First-principles data

At the r²SCAN+rVV10 level, the bismuth manganese telluride Bi2MnTe4 in C2/m, #12 shows a B/G of 2.23, a longitudinal speed of sound of 2.63 km s⁻¹, a S-wave velocity V_S of 1.39 km s⁻¹, an average acoustic velocity of 1.56 km s⁻¹, a characteristic Debye temperature Θ of 146 K and a κ_L,min of 0.30 W m-1 K-1.
Experiment gives PTe2Zr2 (R-3m) a Debye temperature of 250 K (single crystal, calorimetric, T^3 term of heat capacity). According to r²SCAN+rVV10, PTe2Zr2 in R-3m, #166 (remark: metallic, and in good metals electrons carry most of the heat) has a B/G of 1.49, a longitudinal speed of sound of 3.71 km s⁻¹, a S-wave velocity V_S of 2.21 km s⁻¹, an average acoustic velocity of 2.44 km s⁻¹, a characteristic Debye temperature Θ of 248 K and a κ_L,min of 0.53 W m-1 K-1.
According to r2SCAN, Li2CdGeO4 in Pmn21 has a B/G of 2.24, a longitudinal speed of sound of 5.32 km s⁻¹, a S-wave velocity V_S of 2.81 km s⁻¹, an average acoustic velocity of 3.14 km s⁻¹, a characteristic Debye temperature Θ of 414 K and a κ_L,min of 1.2 W m-1 K-1.
At the r2SCAN level, TiRuRhAl intermetallic in F-43m, #216 shows a B/G of 1.69, a longitudinal speed of sound of 6.97 km s⁻¹, a S-wave velocity V_S of 4.01 km s⁻¹, an average acoustic velocity of 4.45 km s⁻¹, a characteristic Debye temperature Θ of 552 K and a κ_L,min of 1.4 W m-1 K-1.
At the r2SCAN level, CaNiSi3 in Cmmm (remark: metallic, and in good metals electrons carry most of the heat) shows a B/G of 1.38, a longitudinal speed of sound of 7.48 km s⁻¹, a S-wave velocity V_S of 4.54 km s⁻¹, an average acoustic velocity of 5.01 km s⁻¹, a characteristic Debye temperature Θ of 584 K and a κ_L,min of 1.4 W m-1 K-1.
According to r²SCAN+rVV10, the yttrium magnesium antimonide Y2MgSb4 in P-4m2, #115 (remark: metallic, and in good metals electrons carry most of the heat) has a B/G of 1.85, a longitudinal speed of sound of 4.21 km s⁻¹, a S-wave velocity V_S of 2.36 km s⁻¹, an average acoustic velocity of 2.63 km s⁻¹, a characteristic Debye temperature Θ of 258 K and a κ_L,min of 0.54 W m-1 K-1.
At the r2SCAN level, Nb2MoFe intermetallic in P4/mmm, #123 (remark: metallic, and in good metals electrons carry most of the heat) shows a B/G of 2.99, a longitudinal speed of sound of 5.55 km s⁻¹, a S-wave velocity V_S of 2.67 km s⁻¹, an average acoustic velocity of 3.00 km s⁻¹, a characteristic Debye temperature Θ of 356 K and a κ_L,min of 0.96 W m-1 K-1.
At the r2SCAN level, Y2NiRhAl intermetallic in Imm2, #44 (remark: metallic, and in good metals electrons carry most of the heat) shows a B/G of 3.07, a longitudinal speed of sound of 4.89 km s⁻¹, a S-wave velocity V_S of 2.33 km s⁻¹, an average acoustic velocity of 2.62 km s⁻¹, a characteristic Debye temperature Θ of 290 K and a κ_L,min of 0.74 W m-1 K-1.
At the r2SCAN level, AsCoSb in P21/c, #14 shows a B/G of 1.36, a longitudinal speed of sound of 5.51 km s⁻¹, a S-wave velocity V_S of 3.36 km s⁻¹, an average acoustic velocity of 3.71 km s⁻¹, a characteristic Debye temperature Θ of 425 K and a κ_L,min of 1.0 W m-1 K-1.
At the r2SCAN level, Hf4PdZn3 in P4/mmm (remark: metallic, and in good metals electrons carry most of the heat) shows a B/G of 3.20, a longitudinal speed of sound of 3.98 km s⁻¹, a S-wave velocity V_S of 1.87 km s⁻¹, an average acoustic velocity of 2.10 km s⁻¹, a characteristic Debye temperature Θ of 240 K and a κ_L,min of 0.63 W m-1 K-1.
At the r²SCAN+U level, pyrochlore O7V2Y2 shows a B/G of 2.17, a longitudinal speed of sound of 8.09 km s⁻¹, a S-wave velocity V_S of 4.32 km s⁻¹, an average acoustic velocity of 4.83 km s⁻¹, a characteristic Debye temperature Θ of 639 K and a κ_L,min of 1.8 W m-1 K-1.
At the r²SCAN+U+rVV10 level, C5H6N2NiO6 in P-1 shows a B/G of 2.10, a longitudinal speed of sound of 5.35 km s⁻¹, a S-wave velocity V_S of 2.89 km s⁻¹, an average acoustic velocity of 3.22 km s⁻¹, a characteristic Debye temperature Θ of 457 K and a κ_L,min of 1.4 W m-1 K-1.
According to r2SCAN, O15S2Sb6 in Ccc2, #37 has a B/G of 1.73, a longitudinal speed of sound of 3.81 km s⁻¹, a S-wave velocity V_S of 2.18 km s⁻¹, an average acoustic velocity of 2.42 km s⁻¹, a characteristic Debye temperature Θ of 293 K and a κ_L,min of 0.75 W m-1 K-1.
At the r2SCAN level, F7Rb3Si in P4/mbm, #127 shows a B/G of 2.11, a longitudinal speed of sound of 3.68 km s⁻¹, a S-wave velocity V_S of 1.99 km s⁻¹, an average acoustic velocity of 2.22 km s⁻¹, a characteristic Debye temperature Θ of 260 K and a κ_L,min of 0.66 W m-1 K-1.
According to r2SCAN, NP3S3Sc8 in R-3m, #166 (remark: metallic, and in good metals electrons carry most of the heat) has a B/G of 1.42, a longitudinal speed of sound of 7.44 km s⁻¹, a S-wave velocity V_S of 4.49 km s⁻¹, an average acoustic velocity of 4.96 km s⁻¹, a characteristic Debye temperature Θ of 559 K and a κ_L,min of 1.3 W m-1 K-1.
According to r2SCAN, the calcium indium gallium oxide Ca2InGaO5 in Cmc21, #36 has a B/G of 1.98, a longitudinal speed of sound of 6.52 km s⁻¹, a S-wave velocity V_S of 3.58 km s⁻¹, an average acoustic velocity of 3.99 km s⁻¹, a characteristic Debye temperature Θ of 507 K and a κ_L,min of 1.4 W m-1 K-1.